Simulation summary

Q: What does DFT-r2SCAN give for Fe3Pd (P4/mmm)?
A: The average volume per atom is 12.8 Å^3/atom.
Measurements on Fe3Pd (Pm-3m) find a volume of 13.91 Å³/atom (diffraction).